Computed values

When K6TiCrO7 in Pc is calculated with r2SCAN, the largest on-site spin moment is 1.820 Bohr magnetons.

We ran PBEsol on CoZnO2 in Cm, monoclinic and found that its largest on-site spin moment is 2.280 Bohr magnetons.

When CdCr2S4 thiospinel (AFM stacking of FM (001) layers) is calculated with PBE, the largest on-site spin moment is 2.976 Bohr magnetons. In the lab, CdCr2S4 (normal cubic spinel, Fd-3m) shows an ordered moment of 3 μB (single crystal, for Cr, 2 K, SQUID magnetometry).

When PbCaFeNbO6 in F-43m, cubic is calculated with PBE, the largest on-site spin moment is 3.966 Bohr magnetons, the N(E) within ~0.2 eV of E_F is 0.138 states/eV per atom and the spin polarisation of the electronic states near the Fermi level is 4.98 %.

We ran PBE+U on Sr3V2IrO9 in C2/c, monoclinic and found that its largest on-site spin moment is 0.960 Bohr magnetons.

We ran r2SCAN on MnSe2O6 in P21/c and found that its largest on-site spin moment is 2.900 Bohr magnetons.

We ran AM05 on cubic Rb2MnF6 (biaxial ε_∥ = +1.6%, (111) plane) and found that its largest on-site spin moment is 2.629 Bohr magnetons, its elastic strain energy is 0.671 meV per atom and its average in-plane stress (tensile positive) is 0.420 GPa.

We ran PBE on SrCaMn2O6 in Fm-3m (remark: not the ground state) and found that its largest on-site spin moment is 2.474 Bohr magnetons.